Compound & Symmetry & Case & Functional & Remark & Result & experiment \\
\hline
cubic Ni & Fm-3m & under uniaxial strain of -1.5% in the [110] direction & DFT-PBEsol & - & density 9.440 g/cm³; mean distance to the nearest neighbour 2.413 Å; shortest distance from Ni to its first shell of neighbours 2.413 Å; longest distance from Ni to its first shell of neighbours 2.451 Å; mean transverse strain 0.420 % & unstrained Ni (Fm-3m): density 8.9 g/cm³ (fibre) \\
Bi2RuAlO6 & R-3 & - & DFT-PBEsol & - & density 9.295 g/cm³; mean distance to the nearest neighbour 2.020 Å; lattice constant a 5.590 Å; lattice constant c 12.71 Å; mean distance from the Ru site to its 6 nearest neighbours 2.050 Å & - \\
Na2PtH6 & Fm-3m & +2% biaxial strain in the (001) plane & DFT-PBEsol & - & density 4.220 g/cm³; mean distance to the nearest neighbour 1.851 Å; shortest distance from H to its first shell of neighbours 1.644 Å; longest distance from H to its first shell of neighbours 1.645 Å; strain normal to the (001) plane -1.341 % & - \\
tetragonal Zn2SSe & P-4m2 & - & DFT (r2SCAN) & - & density 4.762 g/cm³; mean distance to the nearest neighbour 2.373 Å; lattice constant a 3.905 Å; lattice constant c 5.530 Å; mean distance from the Zn site to its 4 nearest neighbours 2.393 Å & - \\
LaYB8C4 & I4/mmm & - & DFT (LDA) & - & density 4.793 g/cm³; mean distance to the nearest neighbour 1.742 Å; lattice constant a 5.853 Å; lattice constant c 7.329 Å; mean distance from the Y site to its 24 nearest neighbours 2.924 Å & - \\
AuPd4 & R-3m & - & DFT-PBEsol & - & density 13.77 g/cm³; mean distance to the nearest neighbour 2.741 Å; lattice constant a 2.771 Å; lattice constant c 33.88 Å; mean distance from the Pd site to its 12 nearest neighbours 2.763 Å & - \\
orthorhombic Ga5SbAs6 & Pmm2 & - & DFT-PBEsol & - & density 5.240 g/cm³; mean distance to the nearest neighbour 2.474 Å; lattice constant a 3.999 Å; lattice constant b 12.93 Å; lattice constant c 5.640 Å; mean distance from the Sb site to its 4 nearest neighbours 2.790 Å & - \\
cubic Co2AlO4 & Fd-3m & - & DFT-PBEsol & - & density 5.134 g/cm³; mean distance to the nearest neighbour 1.851 Å; lattice constant a 8.145 Å; mean distance from the Co site to its 6 nearest neighbours 2.026 Å & - \\
cubic WO3 & Pm-3m & (001) biaxial strain, ε = -0.75% & DFT-PBEsol & - & density 7.141 g/cm³; mean distance to the nearest neighbour 1.887 Å; shortest distance from O to its first shell of neighbours 1.883 Å; longest distance from O to its first shell of neighbours 1.900 Å; strain normal to the (001) plane 0.107 % & unstrained WO3 (P21/c): density 7.16 g/cm³ \\
orthorhombic ZnF2 & Pnma & under 2.5 GPa pressure & DFT-PBEsol & - & density 5.194 g/cm³; mean distance to the nearest neighbour 1.934 Å; shortest distance from Zn to another atom 1.898 Å & ZnF2 (tetragonal, P42/mnm) at ambient pressure: density 4.84 g/cm³ \\
rhombohedral Bi2S3 & R-3m & - & PBE+D3(BJ) & - & density 6.730 g/cm³; mean distance to the nearest neighbour 2.777 Å; lattice constant a 4.010 Å; lattice constant c 27.32 Å; mean distance from the S site to its first shell of neighbours 2.847 Å & Bi2S3 (Pnma): density 6.73 g/cm³ \\
tetragonal MnPt3 & P4/mmm & - & DFT-PBE & not the ground state & density 17.56 g/cm³; mean distance to the nearest neighbour 2.774 Å; lattice constant a 3.923 Å; lattice constant c 3.933 Å; mean distance from the Pt site to its 12 nearest neighbours 2.776 Å & - \\
orthorhombic Pb2ZrSnO6 & Pmm2 & - & DFT-PBEsol & - & density 8.494 g/cm³; mean distance to the nearest neighbour 2.129 Å; lattice constant a 4.109 Å; lattice constant b 8.174 Å; lattice constant c 4.193 Å; mean distance from the Pb site to its 4 nearest neighbours 2.571 Å & - \\
orthorhombic AlScO3 & Pnma & - & DFT-PBEsol & - & density 3.828 g/cm³; mean distance to the nearest neighbour 1.847 Å; lattice constant a 5.109 Å; lattice constant b 8.003 Å; lattice constant c 5.090 Å; mean distance from the Al site to its 8 nearest neighbours 2.350 Å & density 4.28 g/cm³ (perovskite), a = 5.232, b = 7.205, c = 4.937 Å (283 K, diffraction, on the paper's own axes) \\
tetragonal Sn2MgSe3 & P4/nmm & - & rev-vdW-DF2 & - & density 4.926 g/cm³; mean distance to the nearest neighbour 2.785 Å; lattice constant a 5.177 Å; lattice constant c 12.54 Å; mean distance from the Se site to its 4 nearest neighbours 2.789 Å & - \\
trigonal Au2CdGeO4 & P-3m1 & - & PBE+D3(BJ) & - & density 9.825 g/cm³; mean distance to the nearest neighbour 2.193 Å; lattice constant a 2.981 Å; lattice constant c 14.12 Å & - \\